rhombohedral Sc₂In₂Al₃N₇ [R3m], (0001) biaxial strain, ε = +3% by DFT-LDA → direction-averaged hole mass mh (harmonic mean) 0.635 m_0
orthorhombic Ag₂HOI [Pnma] by PBE+D4 → direction-averaged hole mass mh (harmonic mean) 1.465 m_0
trigonal CsAu₃S₂ [P3̄m1] by DFT (r2SCAN) → cell volume per atom 30.0 Å3/atom [experiment: volume = 28.11 Å³/atom (diffraction)]
sinoite (Si₂N₂O), (001) biaxial strain, ε = -2.4% by PET-OMat-S (machine-learned potential) → E(ε) − E(0) 13.65 meV/atom, mean biaxial stress (tension positive) -6.956 GPa
trigonal Hf₄Ru₂BN [P3̄m1] by MACE-MPA-0 (machine-learned potential) (remark: without LO-TO splitting) → highest phonon wavenumber at q = 0 (without LO–TO splitting) 437 cm^-1
tetragonal NiY₂O₄ [I4/mmm] by WC → density of electronic states g(E) within roughly 0.2 eV on either side of the Fermi level 0.219 states/eV per atom, spin polarisation of the electronic states near the Fermi level -36.60 %, maximum atom-resolved spin moment 0.524 μ_B
trigonal TiSiC₂ [P3m1], [112̄0] axis strained uniaxially by -0.8% by optB88-vdW → theoretical band-gap energy 0.83 eV
Zr2Nb3N5 [R-3m] by DFT (PBE) → density of electronic states g(E) within roughly 0.2 eV on either side of the Fermi level 0.427 states/eV per atom
rhombohedral GaP [R3̄m], (0001) biaxial strain, ε = +1.2% by HSE06@PBE → theoretical direct gap Eg,dir 1.826 eV [experiment: unstrained GaP (F-43m): smallest direct gap = 2.9 eV (300 K)]
Hf3Ti3AuAl2 [Amm2] by DFT (PBEsol) → Fermi-level density of states 0.882 states/eV per atom
MoWO6 [P4/mmm] by DFT (PBE) (remark: doubtful: the gap is so narrow that the bands may be inverted) → direction-averaged hole mass mh (harmonic mean) 1.882 m_0
trigonal TlAuSnF₆ [P3m1] by DFT (PBE) → density 6.693 g/cm³, mean nearest-neighbour (NN) spacing 2.140 Å, lattice constant a 6.001 Å, c 5.044 Å, avg. NN distance at the Au site (9 neighbors) 2.954 Å